Calculated properties

## Ga3AlB2N6 [Cm], at 12 GPa
PBEsol results
lattice parameter along the a axis: 10.92 Å
b-axis lattice constant: 2.921 Å
c: 6.921 Å
density: 5.335 g cm⁻³
mean distance to the closest neighbouring atom: 1.681 Å
distance from nitrogen to the closest atom in its first coordination shell: 1.529 Å

## rhombohedral CaNi12B6 [R-3m, #166]
PBE results
lattice parameter along the a axis: 9.505 Å
c: 7.379 Å
measured: a = 9.528, c = 7.407 Å (diffraction)

## tetragonal InNaO [P4/mmm, #123]
PBEsol results
lattice parameter along the a axis: 3.348 Å
c: 4.446 Å
density: 5.126 g cm⁻³
mean distance to the closest neighbouring atom: 2.271 Å

## Ti2CdPb [Pmmm], -0.75% biaxial strain in the (001) plane
PBE results
lattice parameter along the a axis: 3.061 Å
b-axis lattice constant: 4.204 Å
c: 6.122 Å
density: 8.754 g cm⁻³
mean distance to the closest neighbouring atom: 2.981 Å
distance from lead to the closest atom in its first coordination shell: 3.047 Å

## Sn2OH2 [C2/m], -0.75% biaxial strain in the (010) plane
rev-vdW-DF2 results
lattice parameter along the a axis: 8.982 Å
b-axis lattice constant: 7.705 Å
c: 4.842 Å
density: 5.082 g cm⁻³
mean distance to the closest neighbouring atom: 2.002 Å
distance from tin to the closest atom in its first coordination shell: 1.923 Å

## orthorhombic Sr2CuO3 [Immm, #71], -0.8% (001) biaxial strain
PBE results
lattice parameter along the a axis: 3.524 Å
b-axis lattice constant: 3.946 Å
c: 12.77 Å
density: 5.365 g cm⁻³
mean distance to the closest neighbouring atom: 2.161 Å
distance from copper to the closest atom in its first coordination shell: 1.973 Å
measured: Sr2CuO3 (orthorhombic chain cuprate, Immm): a = 12.72, b = 3.904, c = 3.496 Å (powder X-ray diffraction, on the paper's own axes)

## MnFeCo2Ni4 [Pmm2], +1% uniaxial strain along [100]
PBE results
lattice parameter along the a axis: 3.610 Å
b-axis lattice constant: 4.980 Å
c: 5.009 Å
density: 8.545 g cm⁻³
mean distance to the closest neighbouring atom: 2.479 Å
distance from cobalt to the closest atom in its first coordination shell: 2.461 Å

## monoclinic ZrTiO4 [P2/c, #13]
PBE results
lattice parameter along the a axis: 5.516 Å
b-axis lattice constant: 5.532 Å
c: 5.829 Å
density: 4.287 g cm⁻³
mean distance to the closest neighbouring atom: 1.962 Å
conventional unit-cell parameter β: 117.8 °
measured: ZrTiO4 (orthorhombic, Pbcn): density = 5.15 g/cm³ (theoretical density from unit cell)